Q: What does PW91 give for Ru2C3 in P63/mmc?
A: The calculated Eg is 0.00 eV.

Q: What does rSCAN give for RuIrPtNi in Pmmm?
A: The calculated Eg is 0.00 eV.

Task: estimate the WC result for NaVO₂ in C2/m (biaxial ε∥ = +2.4%, (100) plane).
Answer: calculated Eg 0.00 eV

Q: What does DFT (LDA) give for ordered W₀.₅Mo₀.₅O₃ in P4mm (under an applied pressure of 1.5 GPa) (remark: doubtful: the gap is so narrow that the bands may be crossed or inverted)?
A: The calculated Eg is 0.12 eV.

Q: What does DFT-PBE give for Cd₂ZnS₃ in P3m1 (constrained to the Cd₂ZnSe₃ lattice)?
A: The calculated Eg is 0.83 eV.

Task: estimate the HSE06@PBE result for ordered BiTe₀.₅Se₀.₅ in P3m1 (biaxial ε∥ = +2%, (0001) plane) (remark: doubtful: the step to a band edge, which was taken from another method's bands, may not hold here).
Answer: calculated Eg 0.31 eV

As measured, unstrained NbSe2 (P63/mmc) has a band gap of 0 eV (a metal, no gap).
Q: What does DFT (LDA) give for 2H-NbSe2 in P63/mmc (+1% biaxial strain in the (0001) plane)?
A: The calculated Eg is 0.00 eV.

Q: What does DFT-r2SCAN give for K₆Si₂O₇ in P2₁/c (biaxially strained by +4.5% in the (100) plane, cell otherwise fixed)?
A: The calculated Eg is 3.77 eV.

As measured, Ba2BiTaO6 (R-3) has a band gap of 3.2 eV (film, 40 nm, optical absorption).
Task: estimate the DFT-HSE06 result for Ba₂BiTaO₆ in R-3 (biaxial ε∥ = -1%, (0001) plane).
Answer: calculated Eg 3.65 eV

Experiment gives unstrained SnO (P4/nmm) a band gap of 0.7 eV.
Q: What does rSCAN give for tetragonal SnO (biaxially strained by +1.6% in the (001) plane, cell otherwise fixed)?
A: The calculated Eg is 0.42 eV.

Q: What does HSE06@PBE give for BaSnZr₂O₆ in P4/mmm?
A: The calculated Eg is 4.29 eV.

Task: estimate the HSEsol result for CdZnSnO₄ in Pmma.
Answer: calculated Eg 1.96 eV

Task: estimate the DFT-PBE result for Nb5MoN6 in Amm2.
Answer: calculated Eg 0.00 eV

Q: What does DFT-PBEsol give for Cu7Zn in P2/m (-3% uniaxial strain along [100], other dimensions held)?
A: The calculated Eg is 0.00 eV.

Task: estimate the PBE0 result for BiIr₂NbS₈ in Pmn2₁ (biaxial ε∥ = -1%, (001) plane).
Answer: calculated Eg 1.61 eV

Task: estimate the PW91 result for HgIn₂As₂Br₂ in C2 (shear strain of +2.25% between the [001] and [010] directions).
Answer: calculated Eg 0.98 eV

Q: What does DFT (LDA) give for InGaAsBi in R3m (constrained to the InGaAsSb lattice)?
A: The calculated Eg is 0.00 eV.

Experiment gives CdS (P63mc) a band gap of 2.4 eV (bulk).
Task: estimate the rev-vdW-DF2 result for CdS in Cmcm (remark: doubtful: the gap is so narrow that the bands may be crossed or inverted).
Answer: calculated Eg 0.12 eV

Q: What does HSE06@PBE give for Ge₄S₂SeTe in Pm (biaxial ε∥ = -2%, (001) plane) (remark: doubtful: the step to a band edge, which was taken from another method's bands, may not hold here)?
A: The calculated Eg is 0.22 eV.

As measured, Mo0.5W0.5Se2 (monolayer, P63/mmc) has an optical gap of 1.57 eV (monolayer, 300 K, photoluminescence).
Q: What does DFT-PBEsol give for WMoSe4 in P-3m1 (+1.5% biaxial strain in the (0001) plane)?
A: The calculated Eg is 0.79 eV.

Q: What does DFT-r2SCAN give for ordered Ge₁.₅Si₁.₅N₄ in Imm2 (biaxial ε∥ = +3%, (001) plane)?
A: The calculated Eg is 2.37 eV.

Q: What does DFT-PBEsol give for NaLiAs₂F₁₂ in R-3m (under an applied pressure of 4.5 GPa)?
A: The calculated Eg is 4.85 eV.

In the lab, unstrained GeO2 (rutile, P42/mnm) shows a band gap of 4.6 eV.
Q: What does HSE06@PBE give for rutile GeO₂ in P4₂/mnm (biaxially strained by +2% in the (001) plane, cell otherwise fixed)?
A: The calculated Eg is 2.90 eV.

Q: What does HSEsol give for Ga₃PSb₂ in Imm2 (constrained to the Ga₃PAs₂ lattice)?
A: The calculated Eg is 0.81 eV.